DFT results

* Mg2SeS (R-3m): TASK theoretical band gap 4.3 eV
* Tm10Zr4O23 (Amm2, orthorhombic): r2SCAN0 energy of formation -3.9 eV/atom
* ZnBPO (R3m): G0W0 with spin-orbit coupling theoretical band gap 1.4 eV
* MgZnGe3Te5 (R3m, rhombohedral): r2SCAN+rVV10 volume 29 Å³/atom
* Ca2V2O7 (calcium pyrovanadate) (P4_12_12, tetragonal): DFT-r2SCAN theoretical least direct gap 3.61 eV; vs experiment: Ca2V2O7 (P-1): band gap 2.67 eV (powder, UV-visible absorption edge)
* PbCdTe2 (P-42_1m, tetragonal): r2SCAN+rVV10 density 7.13 g/cm³, energy above competing phases 105 meV/atom, cohesive energy 2.74 eV/atom
* tetragonal zinc fluoride: DFT-r2SCAN net moment 0.0 μB/atom
* Ge3SbTe2 (P-3m1, trigonal): r2SCAN+rVV10, from the Fermi surface mean plasma frequency 6.50 eV
* GeSb2O5 (Cmc21): vdW-DF-cx net moment 0.0 μB/atom
* NaGa3N3H(11-20) (P3m1, trigonal): DFT-r2SCAN surface energy 1.6 J/m2
* CuInS2 (copper indium sulfide) (Pmc2_1, orthorhombic), temperature: 300: Boltzmann equation in the hybrid HSE06 mean lattice thermal conductivity at 300 K by the Boltzmann equation in HSE06 8.76 W/(m K), lattice thermal conductivity in its worst direction at 300 K by the Boltzmann equation in HSE06 7.43 W/(m K), ratio of the best direction's lattice thermal conductivity to the worst's at 300 K by the Boltzmann equation in HSE06 1.29, mean width of the phonons, as a share of their frequency, in HSE06 at 300 K 2.3 %, share of the lattice thermal conductivity that is tunnelling between modes at 300 K by the Boltzmann equation in HSE06 1.03 %; vs experiment: CuInS2 (chalcopyrite, I-42d): thermal conductivity 0.037 W/(cm K)
* NiPdO3 (R-3, rhombohedral): r2SCAN+U bulk modulus 200 GPa
* HfTa2As2Se (P-6m2): DFT-r2SCAN shear modulus 91 GPa, Young's modulus 230 GPa
* Sn2Ge (P4_2/ncm, tetragonal), temperature: 300: Boltzmann equation in PET-MAD, on a structure that the potential relaxed and DFT didn't mean lattice thermal conductivity at 300 K by the Boltzmann equation in a learned potential 11.75 W/(m K), lattice thermal conductivity in its best direction at 300 K by the Boltzmann equation in a learned potential 12.53 W/(m K), lattice thermal conductivity in its worst direction at 300 K by the Boltzmann equation in a learned potential 10.18 W/(m K), ratio of the best direction's lattice thermal conductivity to the worst's at 300 K by the Boltzmann equation in a learned potential 1.23, mean lattice thermal conductivity with one isotope of each element at 300 K by the Boltzmann equation in a learned potential 12.15 W/(m K), mean width of the phonons, as a share of their frequency, at 300 K by the Boltzmann equation in a learned potential 0.83 %
* ZnGaAlGeN4 (I-4, tetragonal): DFT-r2SCAN volume 11 Å³/atom
* W3Mn (Fm-3m, cubic): r2SCAN+rVV10 volume 15 Å³/atom